PBEsol predicts that Sr2NiO3I [P4/nmm] has an elastic stiffness c13 of 16.43 GPa, an elastic stiffness c33 of 29.04 GPa, an elastic stiffness c44 of 11.32 GPa, a highest spin magnetic moment among all atomic sites of 0.626 μ_B, an isotropic Poisson ratio (VRH) of 0.244 and a longitudinal wave speed c_L in a polycrystal of 3.469 km s⁻¹.
r²SCAN gives hafnium tungsten nitride (HfWN2) [P-6] a unit-cell parameter a of 5.231 Å, a unit-cell edge length c of 5.827 Å, a crystal density of 14.08 g/cm^3, an average nearest-neighbour interatomic distance of 2.091 Å, a shortest Hf–neighbor distance in the first coordination shell of 2.100 Å and a largest Hf–ligand distance in the first coordination shell of 2.212 Å.
HISS predicts that intermetallic TiAg2Al [P4/mmm] has a frequency of the lowest Γ-point optical mode (negative values denote imaginary frequencies) of 83.08 cm⁻¹.
r2SCAN+D3(BJ) predicts that TiZr3S4Se4 [P3m1] has a cell volume per atom of 23.3 Å³ per atom.
BLYP predicts that Y2Au4In3 [P-3m1] (remark: doubtful: it includes the strain energy of another functional's geometry) has a heat of formation of -0.53 eV atom⁻¹.
PBEsol+SOC gives U2N2Te [I4/mmm] a density of states N(E) averaged over approximately E_F ± 0.2 eV of 1.556 states/eV per atom, a highest spin magnetic moment among all atomic sites of 1.575 μ_B and a maximum absolute m_orb over all atomic sites of 1.747 μ_B.
BLYP gives Cd2Pb2SeTe3 [Amm2] (remark: doubtful: it includes the strain energy of another functional's geometry) a heat of formation of -0.44 eV atom⁻¹.
vdW-DF3-opt2 gives CdMg5S5Se [P3m1] a cell volume per atom of 23.7 Å³ per atom.
HSE06 gives tungsten vanadium cobalt silicide (W2VCo2Si4) [P3m1] a density of states N(E) averaged over approximately E_F ± 0.2 eV of 0.170 states/eV per atom.
Experimentally, unstrained Ta2O5 (Pmmm) has a volume of 12.73 Å³/atom (diffraction). PBEsol gives B-Ta2O5 (-2% isotropic strain within the (100) plane) a cell volume per atom of 11.6 Å³ per atom.
optB88-vdW gives Ca2BO3F [R-3c] (remark: doubtful: it includes the strain energy of another functional's geometry) a heat of formation of -3.20 eV atom⁻¹.
SevenNet-0 (machine-learned potential) gives Sc2Ti2BiSb [I4mm] a frequency of the lowest Γ-point optical mode (negative values denote imaginary frequencies) of 58.18 cm⁻¹.
Experiment gives HfGe2 (Cmcm) a volume of 18.03 Å³/atom (diffraction). CHGNet 0.3.0 (machine-learned potential) predicts that C49 HfGe2 has a cell volume per atom of 18.2 Å³ per atom.
r²SCAN predicts that silver mercury indium selenide (AgHg2InSe4) [Fmm2] has a unit-cell parameter a of 8.730 Å, a lattice constant b of 8.733 Å, a unit-cell edge length c of 12.12 Å, a crystal density of 6.756 g/cm^3 and an average nearest-neighbour interatomic distance of 2.635 Å.
r²SCAN predicts that intermetallic MnCo2Ni8 [C2/m] has a density of states N(E) averaged over approximately E_F ± 0.4 eV of 0.882 states/eV per atom, a spin polarization ratio near the Fermi energy of -66.86 % and a highest spin magnetic moment among all atomic sites of 3.533 μ_B.
PBEsol predicts that nickel silicide (Ni7Si) [Fm-3m] (+2.4% uniaxial deformation along [111], cell otherwise fixed) has an average nearest-neighbour interatomic distance of 2.448 Å, a shortest Ni–neighbor distance in the first coordination shell of 2.448 Å and a largest Ni–ligand distance in the first coordination shell of 2.487 Å.